DFT results

compound & space group & case & functional & theoretical band gap [eV] & measured \\
\hline
zinc-blende ZnPo & - & (110) surface plane, t$_{film}$ = 20.0 Å & DFT-HSE06 & 0.98 & - \\
BaS3 & Aea2 & (010) surface, 8.6 Å film & DFT-HSE06 & 2.62 & BaS3 (P-421m): band gap 2.51 eV (nanostructure, diffuse reflectance) \\
orthorhombic BaMgY$_2$O$_5$ & Immm, no. 71 & (100) surface plane, t$_{film}$ = 5.6 Å & HSE12 & 3.46 & - \\
tetragonal Ti$_4$MoIr$_3$ & I4/mmm, no. 139 & (100) surface plane, t$_{film}$ = 4.4 Å & DFT-r2SCAN & 0.00 & - \\
La3GaSi & P21/m & (100) surface, 13.7 Å film & DFT-PBEsol & 0.00 & - \\
ScNiAl$_2$ & - & (001) film, thickness ~13 Å, Zn replacing the outermost Al atoms & DFT-PBEsol & 0.00 & - \\
perovskite CaHfS$_3$ & - & - & GW (G0W0@r²SCAN) & 2.52 & - \\
monoclinic Ca$_2$Zn$_3$Al & Cm, no. 8 & - & DFT-r2SCAN & 0.00 & - \\
In2AlP3 & Cmc21 & (110) surface, 8.0 Å film & DFT-PBEsol & 1.76 & - \\
Hg4ZnSe2Te3 & R3m & (11-20) surface, 8.9 Å film & DFT (LDA) & 0.85 & - \\
rhombohedral GeP & R$\bar{3}$m, no. 166 & sheet, 4L & HSE06+D3(BJ) & 0.62 & bulk GeP (C2/m): band gap 0.9 eV \\
orthorhombic CoCuInBi & Pmc2$_1$, no. 26 & (010) surface plane, t$_{film}$ = 11.0 Å & DFT-PBEsol & 0.00 & - \\
rhombohedral YIn$_3$Ir$_4$O$_{14}$ & R$\bar{3}$m, no. 166 & - & AM05 & 0.00 & - \\
orthorhombic BaBi$_2$O$_6$ & Fddd, no. 70 & - & DFT-HSE06 & 2.61 & BaBi2O6 (P-31m): optical gap 2.6 eV (diffuse reflectance) \\
tetragonal ordered In$_{0.8}$Al$_{0.2}$P$_{0.8}$Sb$_{0.2}$ & I$\bar{4}$m2, no. 119 & (100) surface plane, t$_{film}$ = 4.2 Å & DFT-PBEsol & 0.90 & - \\
hexagonal LaIrZn & P$\bar{6}$m2, no. 187 & (11$\bar{2}$0) surface plane, t$_{film}$ = 8.6 Å & HSEsol & 0.00 & - \\